First-principles data

- Ba$_2$ZrSnO$_6$ (space group Fm$\bar{3}$m), +1.5% uniaxial strain parallel to [111]: HSE06@PBE computed smallest direct gap 5.532 eV [expt.: unstrained BaZr0.5Sn0.5O3 (alloy, Pm-3m): band gap 4.2 eV (UV-vis diffuse reflectance at room temperature)]
- 3C-SiC (space group F-43m), -1% biaxial strain in the (001) plane: HSE06@PBE computed band-gap energy 2.16 eV [expt.: unstrained SiC (3C, F-43m): band gap 2.3 eV (indirect)]